DFT results

MACE-MPA-0 (machine-learned potential) run on hexagonal-diamond Ge, lonsdaleite-type starting structure finished: elastic constant C44 = 41.48 GPa, energy relative to the P63/mmc structure = -2.98 meV/atom, Poisson's ratio (Hill average) = 0.246, Vickers hardness (empirical estimate) = 7.097 GPa, longitudinal speed of sound in a polycrystal = 5.222 km/s, transverse speed of sound in a polycrystal = 3.031 km/s; vs experiment: Ge (Fd-3m): Knoop hardness 7.65 GPa, longitudinal speed of sound 5.5 km/s (single crystal), transverse speed of sound 3.1 km/s (293 K); Ge (diamond cubic, Fd-3m): Poisson's ratio 0.278 (125 to 375 K)
PBE run on monoclinic K₆TaNbSe₁₆ (potassium tantalum niobium selenide) (space group C2, No. 5) finished: volume = 32 Å³/atom
PET-MAD-S 1.6+D3(BJ) (machine-learned potential) run on monoclinic Zn₂AsBr (space group P2, No. 3) finished: lowest optical phonon at the zone centre (negative if imaginary) = -33.17 cm⁻¹
PET-OMAD-S (machine-learned potential) run on monoclinic Sc₅In₂N₇ (scandium indium nitride) (space group C2/m, No. 12) finished: energy of formation = -1.4 eV/atom
PBEsol run on orthorhombic CoNbO₄ (cobalt niobium oxide) (space group Cmmm, No. 65) finished: density = 5.952 g/cm³, mean distance to the nearest neighbour = 1.907 Å, lattice constant a = 6.330 Å, lattice constant b = 6.404 Å, lattice constant c = 2.971 Å, mean distance from the Co site to its 6 nearest neighbours = 1.896 Å
PBE run on monoclinic WMo₃S₄Se₄ (space group Pm, No. 6), +2% isotropic strain within the (001) plane finished: hole mass (harmonic mean over directions) = 0.775 m_e
PET-OMat-S (machine-learned potential) run on Ga3Al3As2N4 (space group Cm) finished: volume = 14 Å³/atom
PBEsol run on cubic Ni₂MnGa intermetallic (space group Fm3̄m, No. 225) finished: net moment = 1.0 μB/atom; vs experiment: saturation moment per atom 1.05 μB
PBE run on tetragonal WTeO₆ (space group I4/m, No. 87) (remark: doubtful) finished: hole mass (harmonic mean over directions) = 1.752 m_e
PBE+D3(BJ) run on cubic Cs₃As (cesium arsenide) (space group Fm3̄m, No. 225), under 2 GPa finished: bulk modulus = 22 GPa
GW (G0W0 from PBE) run on trigonal InBN₂ (space group P3m1, No. 156) finished: theoretical smallest direct gap = 0.895 eV
PBEsol run on LiFePO4 (space group I-4), spins alternating (101) planes finished: volume = 12 Å³/atom; vs experiment: LiFePO4 (Pnma): volume 10.40 Å³/atom (293 K, diffraction)
LDA run on monoclinic MnCl₂ (manganese chloride) (space group C2/m, No. 12), applied [100]–[010] shear of +1.5% finished: largest spin moment on one atom = 4.305 μB
PBE+D3(BJ) run on trigonal HfZrS₄ (hafnium zirconium sulfide) (space group P3̄m1, No. 164) finished: volume = 22 Å³/atom
PBE run on AlTaO4 (space group R-3m) finished: volume = 10 Å³/atom; vs experiment: AlTaO4 (C2/m): volume 11.73 Å³/atom (diffraction)
r²SCAN run on half-Heusler GdNiSb finished: volume = 22 Å³/atom
PBE run on TiNbNi4Al2 (space group R-3m) finished: density = 6.777 g/cm³, mean distance to the nearest neighbour = 2.551 Å, lattice constant a = 4.195 Å, lattice constant c = 20.71 Å, mean distance from the Ni site to its 8 nearest neighbours = 2.576 Å
PBEsol run on tetragonal MgZnO₂ (magnesium zinc oxide) (space group I4̄2d, No. 122), +1% isotropic strain within the (100) plane finished: lowest optical phonon at the zone centre (negative if imaginary) = 147.6 cm⁻¹, mean electronic relative permittivity = 3.774, long-wavelength refractive index (mean over directions) = 1.943
GFN1-xTB (tight binding) run on monoclinic TiZr₂TaSe₈ (titanium zirconium tantalum selenide) (space group C2/m, No. 12), +1.5% isotropic strain within the (100) plane (remark: doubtful: it relaxed to a cell whose proportions differ from the given one's by over 8%) finished: volume = 22 Å³/atom
PBEsol run on tetragonal Pb₃STe₂ (space group I4/mmm, No. 139), -1.2% axial strain in the [001] direction finished: volume = 31 Å³/atom
rev-vdW-DF2 run on trigonal W₃MoS₄Te₄ (space group P3m1, No. 156), +1% isotropic strain within the (0001) plane finished: theoretical band gap = 0.0 eV
r²SCAN run on Ti₂S₃Se, freestanding sheet finished: energy of formation = -1.5 eV/atom
HSE06@PBE run on orthorhombic CdMg₂ZnO₄ (cadmium magnesium zinc oxide) (space group Amm2, No. 38), +2.4% isotropic strain within the (001) plane finished: theoretical smallest direct gap = 3.018 eV
HSEsol run on tetragonal Pb₂ZrTiO₆ (lead zirconium titanium oxide) (space group I4mm, No. 107), +1% isotropic strain within the (100) plane finished: theoretical band gap = 3.6 eV